Simulation summary

rhombohedral BrH$_2$La [R-3m, rhombohedral] was studied in r2SCAN+D3(BJ), where its heat of formation equals -1.4 eV atom⁻¹.
Within SevenNet-l3i5 (machine-learned potential), In6AsS4 [Cmcm] (remark: without LO-TO splitting) is found to have a highest-frequency Γ mode without LO–TO splitting of 277 cm⁻¹.
Within r²SCAN, tetragonal MgMnSTe [P4/mmm, tetragonal] (remark: not the ground state) is found to have a heat of formation of -0.9 eV atom⁻¹.
triclinic C$_4$H$_5$BrN$_2$O [P-1, triclinic] was studied in r2SCAN+D3(BJ), where its lowest zone-center optical phonon frequency (negative if imaginary) equals 33.44 cm⁻¹.
orthorhombic Co$_6$NiPd [Pmm2, orthorhombic] was studied in LDA (VWN), where its magnetic moment equals 1.4 μB/atom.
orthorhombic CoGe$_2$ [Cmce, orthorhombic] (biaxially strained by +3% in the (100) plane) was studied in MACE-MPA-0 (machine-learned potential), where its strain energy E$_s$ equals 17.79 meV/atom and its average in-plane stress (tensile positive) equals 6.070 GPa.
Within optPBE-vdW, rhombohedral Co$_5$Pd$_3$ [R3m, rhombohedral] (FM) (remark: doubtful: it includes the strain energy of another functional's geometry) is found to have a heat of formation of 0.1 eV atom⁻¹.
Within GFN1-xTB (tight binding), hexagonal NbS$_4$Se$_4$W$_3$ [P-6m2, hexagonal] (biaxially strained by -2% in the (0001) plane) is found to have a calculated VBM–CBM gap of 0.0 eV.
tetragonal Ba$_4$Bi$_2$S [I4/mmm, tetragonal] was studied in HSE06, where its calculated direct band gap equals 0.977 eV.
Within PBEsol, monoclinic Ge$_2$O$_7$ScY [C2, monoclinic] is found to have a V/N of 13 Å³ per atom.
orthorhombic AsIrO$_8$Tl$_2$ [Cmmm, orthorhombic] was studied in HSE06, where its magnetic moment equals 0.2 μB/atom.
tetragonal Ga$_2$NbV$_2$ [P4/mbm, tetragonal] was studied in LAK, where its DOS within ~0.2 eV of E$_F$ equals 0.453 states/eV per atom.
In experiments on unstrained ScSe (Fm-3m), the volume is 20.09 Å³/atom (diffraction). rock-salt ScSe [Fm-3m, cubic] (biaxially strained by -3% in the (111) plane) was studied in PBEsol, where its V/N equals 19 Å³ per atom.
As measured, CKN (cubic, Fm-3m) has a density of 1.52 g/cm³ (298 K). Within HSE06, rhombohedral CKN [R3m, rhombohedral] is found to have an a-axis length of 5.438 angstrom, a cell parameter along the c axis of 7.053 angstrom, a crystal density of 1.796 g/cm^3 and a mean nearest-neighbour distance of 1.729 angstrom.
orthorhombic CKNSe [Pbcm, orthorhombic] was studied in HSE06@PBE, where its calculated VBM–CBM gap equals 4.6 eV.
tetragonal O$_6$SeY$_2$ [I-42m, tetragonal] was studied in HSE12s, where its calculated direct band gap equals 6.248 eV.
Within BEEF-vdW, trigonal Se$_6$TeV$_2$ [P-31m, trigonal] is found to have a magnetic moment of 0.2 μB/atom.
Sc2GaAlN4 [I-4] (-1.5% uniaxial strain along [110]) was studied in r²SCAN, where its V/N equals 13 Å³ per atom.
Within PBEsol, Rb2LaBiS4 [P2/m] (at 2 GPa) is found to have a V/N of 28 Å³ per atom.
Within vdW-DF2, trigonal HfPt$_2$S$_2$Se$_4$ [P3m1, trigonal] is found to have a heat of formation of -0.8 eV atom⁻¹.
tetragonal Ca$_2$CoNi$_3$P$_4$ [P-4m2, tetragonal] was studied in PET-OMat-S (machine-learned potential), where its V/N equals 14 Å³ per atom.
Within BEEF-vdW, tetragonal Br$_2$HK [I4/mcm, tetragonal] is found to have a hole conductivity effective mass (directional harmonic mean) of 1.270 m₀, a shear modulus (VRH average) of 6.36 GPa, an E$_{VRH}$ of 16.17 GPa, a C11 of 22.24 GPa and a C12 of 12.47 GPa.
Within r2SCAN+D3(BJ), Ga7AlTe2Se6 [P3m1] (-1% uniaxial strain along [1-100]) is found to have a m$_e$* of 0.43 m₀.
Within PBEsol, tetragonal GeLi$_8$ [I4/mmm, tetragonal] (remark: doubtful) is found to have a mean nearest-neighbour distance of 2.637 angstrom.